CHGNet 0.3.0 (machine-learned potential) gives orthorhombic Li₂TaNbO₆ (#25) (under +3.6% shear between [010] and [001]) a strain energy E_s of 1.378 meV per atom and a τ of 0.988 GPa.
r2SCAN+D3(BJ)-ATM gives trigonal La₂YAl₃O₉ (#164) (+0.8% strain applied along the [112̄0] axis) an electron effective mass of 0.53 m_e.
PBE gives orthorhombic HfTi₂NbO₈ (#65) a highest spin magnetic moment among all atomic sites of 0.069 μ_B.
PBE predicts that monoclinic Sn₃Ge₈Si₃ (#8) has an enthalpy of formation of 0.1 eV atom⁻¹.
PET-MAD-S 1.6 (machine-learned potential) predicts that a 2D form of ZnIn₂S₄ (biaxially strained in plane by +2.4%) has a strain energy E_s of 12.28 meV per atom and an average in-plane stress (tensile positive) of 4.130 N/m.
PBEsol gives monoclinic Y₃Sc₂InN₆ (#6) a length of lattice vector a of 5.763 Å, a cell parameter along the b axis of 3.329 Å, a lattice parameter c of 8.138 Å, a D_calc of 5.908 g/cm^3, a mean nearest-neighbor separation of 2.290 Å and a lattice parameter β (conventional cell) of 90.65 °.
PBE predicts that tetragonal CsAgF₂ (#123) has an electron effective mass of 0.46 m_e.
r2SCAN+SOC predicts that rhombohedral CuGaO₂ (#166) (lattice fixed to that of CuInO₂) has a computed minimum direct band gap of 0.872 eV. In experiments on unstrained CuGaO2 (Pna21), the band gap is 1.47 eV (powder, diffuse reflectance absorption edge).
r2SCAN gives rhombohedral AgSbTi₂O₆ (#146) ((0001) plane strained biaxially by -2.25%) a computed E_gap of 2.6 eV.
PBEsol gives wurtzite SiGe ((0001) plane strained biaxially by -0.8%) an average volume per atom of 21 Å3/atom.
GW (G₀W₀@PBE) predicts that orthorhombic SrPbTi₂O₆ (#25) (lattice fixed to that of BaPbTi₂O₆) has a computed minimum direct band gap of 4.000 eV.
PET-OMAD-S (machine-learned potential) predicts that tetragonal ZrAlC₂ (#123) has an average volume per atom of 12 Å3/atom.
GFN1-xTB (tight binding) predicts that GeC5 (P3m1) (-1.2% biaxial strain in the (0001) plane) has a hole effective mass m_h* harmonically averaged over directions of 0.834 m_e, a strain energy E_s of 5.178 meV per atom and a mean in-plane stress (negative in compression) of -9.328 GPa.
MS2 gives tetragonal HfGeSi₂O₈ (#119) an electron effective mass of 0.37 m_e.
HSE06@PBE predicts that Zn6S5Te (Cm) (+2% uniaxial strain along [100]) has a computed E_gap of 1.5 eV.
MS2 gives tetragonal SnSi₃ (#115) a computed minimum direct band gap of 0.882 eV.
revPBE gives Sc3InN4 (Cmmm) (+2% uniaxial strain along [001], other dimensions held) an electron effective mass of 0.33 m_e.
PW91 gives epsilon-ZrH2 (I4/mmm) (at 12 GPa) an average volume per atom of 9 Å3/atom. When ZrH2 (I4/mmm) at ambient pressure is measured, the volume is 9.09 Å³/atom (diffraction).
r2SCAN gives tetragonal WMoO₆ (#99) (remark: doubtful: it includes the strain energy of another functional's geometry) an enthalpy of formation of -2.2 eV atom⁻¹.
PBE gives wurtzite CdS (P63mc) (-0.8% biaxial strain in the (0001) plane) (remark: doubtful) a ⟨ε_∞⟩ of 6.115 and a long-wavelength index of refraction (isotropic average) of 2.473. Experimentally, unstrained CdS (P63mc) has an electronic permittivity of 5.26 and a refractive index of 2.32.
Stillinger-Weber (force field) gives trigonal Cd₃SeTe₂ (#156) a lowest optical-branch frequency at the BZ center (negative for an imaginary mode) of 46.62 cm-1.
HSE06@PBE predicts that GeSi2O6 (C2) (-2.4% biaxial strain in the (001) plane) has a computed minimum direct band gap of 6.905 eV.
PBEsol gives orthorhombic Au₂PbPSb (#38) an average volume per atom of 25 Å3/atom.
PBEsol gives GaAlNP (Cm) (-1% biaxial strain in the (010) plane) a length of lattice vector a of 12.67 Å, a cell parameter along the b axis of 3.510 Å, a lattice parameter c of 5.979 Å, a D_calc of 3.985 g/cm^3, a mean nearest-neighbor separation of 2.045 Å and a minimum first-shell coordination distance d_min of Ga of 1.973 Å.